Calculated properties

Formula; Symmetry; Case; Functional; Remark; Result; measured
HfCoNiSi2; I-4m2; +3.6% biaxial strain in the (110) plane; GGA-PBEsol; -; volume 13.8 Å³ per atom; -
rhombohedral ordered Cd₀.₅Zn₀.₅Se; R3m; -; GGA-PBEsol; without LO-TO splitting; top optical phonon 226 cm⁻¹; -
β-Si₃N₄; -; +3% biaxial strain in the (11-20) plane, other dimensions held; GGA-PBEsol; -; mean electron mass 0.50 electron masses; Si3N4 (amorphous): electron mass = 0.5 m_e (film, approximate value)
GaAl3N4; Cm; -1.5% biaxial strain in the (001) plane; GGA-PBEsol; -; "longest distance from Al to its first shell of neighbours 1.900 Å; strain normal to the (001) plane 1.062 %"; -
monoclinic Al₅CuRu₂IrCo; Pm; -; SevenNet-0 (machine-learned potential); -; lowest optical phonon at the zone centre (negative if imaginary) 83.71 cm⁻¹; -
tetragonal GeO₂; -; -; GGA-PBE; -; volume 9.8 Å³ per atom; volume = 9.26 Å³/atom (diffraction)
Pt5InSi; P4/mmm; -; GGA-PBE; -; volume 16.3 Å³ per atom; -
NiAs-type ScTe; P63/mmc; +2% biaxial strain in the (0001) plane; AM05; doubtful; mean Fermi velocity 3.449 10⁵ m/s; -
MnCo4Ni3; P-4m2; -3% biaxial strain in the (100) plane; PET-OMat-S (machine-learned potential); -; "energy relative to the unstrained cell 16.39 meV/atom; mean in-plane stress, positive in tension -8.688 GPa"; -
monoclinic CrMo₂W₃N₆; C2/m; -1.2% biaxial strain in the (001) plane; GGA-PBE; -; "density of states within about 0.4 eV of the Fermi level 0.468 states/eV per atom; spin polarisation near the Fermi level 12.38 %; largest spin moment on one atom 1.847 μB; energy relative to the unstrained cell 6.759 meV/atom; mean in-plane stress, positive in tension -8.635 GPa"; -
trigonal Cd₆S₅Se; P3m1; -; GGA-PBEsol; doubtful; static permittivity 10.2; -
tetragonal AlCuCoTi; P4mm; +1% uniaxial strain along [100]; r²SCAN; -; "density of states within about 0.2 eV of the Fermi level 0.649 states/eV per atom; mean Fermi velocity 3.078 10⁵ m/s; energy relative to the unstrained cell 0.799 meV/atom; uniaxial stress, positive in tension 1.801 GPa"; -
cubic Fe₂Nb₄C; Fd3̄m; -; GGA-PBE; -; largest spin moment on one atom 1.740 μB; -
InBAsSb; R3m; -; PET-OMat-S (machine-learned potential); -; "elastic constant C11 115.3 GPa; elastic constant C12 37.58 GPa; elastic constant C13 31.71 GPa; elastic constant C33 17.78 GPa; elastic constant C44 -14.34 GPa"; -
trigonal Mo₃LiS₆; P3̄m1; -; PBE+D3(BJ); -; "lattice constant a 3.202 Å; lattice constant c 17.88 Å; density 5.097 g/cm³; mean distance to the nearest neighbour 2.425 Å"; -
hexagonal Pd₃Pt₃GeSi₂; P6̄2m; +1.2% biaxial strain in the (0001) plane; PET-OMat-S (machine-learned potential); -; "energy relative to the unstrained cell 2.749 meV/atom; mean in-plane stress, positive in tension 2.008 GPa"; -